{"compound": "InAl2N3", "space_group": "Cmc21", "method": "G0W0 with the Wannier-Mott model (from r²SCAN)", "remark": "with the binding by the Wannier-Mott model", "calculated G0W0+BSE optical gap [eV]": 3.81, "lowest G₀W₀-BSE excitation energy at Q = 0 [eV]": 3.81}
{"compound": "Hf12Sn3MoO32", "space_group": "C2", "method": "r2SCAN meta-GGA", "formation energy per atom [eV/atom]": -3.28}
{"compound": "testibiopalladite (PdSbTe)", "method": "r²SCAN+rVV10", "V/N [Å^3/atom]": 23.7, "experiment": "volume 23.27 Å³/atom (diffraction)"}
{"compound": "MgLi2Si", "space_group": "No. 215", "method": "r2SCAN meta-GGA", "V/N [Å^3/atom]": 15.9}
{"compound": "Nb4Ti3Ra2O18", "space_group": "No. 14", "method": "r2SCAN meta-GGA", "formation energy per atom [eV/atom]": -3.18}
{"compound": "Ta2V3Mn", "space_group": "R-3m", "method": "r2SCAN meta-GGA", "bulk modulus [GPa]": 229}
{"compound": "Bi3SbTe6", "space_group": "R3m", "system": "(11-20) surface", "method": "r2SCAN meta-GGA", "surface energy γ [J m-2]": 0.42}
{"compound": "ZnRbPO4(001) surface", "space_group": "No. 4", "method": "r2SCAN meta-GGA", "surface energy γ [J m-2]": 0.60}
{"compound": "Hf3MgN4", "space_group": "No. 221", "system": "Cl_i", "method": "r2SCAN meta-GGA", "remark": "with the framework broken", "interstitial chlorine binding energy [eV]": -6.83}
{"compound": "Nb6Sr7O21", "space_group": "No. 148", "method": "r2SCAN meta-GGA", "magnetization M [μB per atom]": 0.00}
{"compound": "Cu2SiS3", "space_group": "No. 36", "method": "an optimally tuned hybrid (PBE-based)", "SR exact-exchange weight from optimal tuning [%]": 25.3, "spread of the Wannier function used for tuning [Å²]": 3.52}
{"compound": "Mn2CaF6", "space_group": "No. 162", "method": "HSE06 hybrid DFT", "calculated E_g^dir [eV]": 5.06}
{"compound": "Cu3AsSe3S", "space_group": "No. 8", "method": "HSE06 hybrid DFT", "magnetization M [μB per atom]": 0.00}
{"compound": "ZrSc", "space_group": "No. 187", "method": "r2SCAN meta-GGA", "V/N [Å^3/atom]": 24.0}
{"compound": "Zn3LaAs3", "space_group": "No. 62", "method": "HSE06 hybrid DFT", "calculated energy band gap [eV]": 0.42}
{"compound": "wurtzite-stannite CdCu2GeS4", "method": "DD-r²SCANH with spin-orbit coupling", "excess of the smallest direct bandgap over the fundamental bandgap at the DD-r2SCANH level [eV]": 0.00}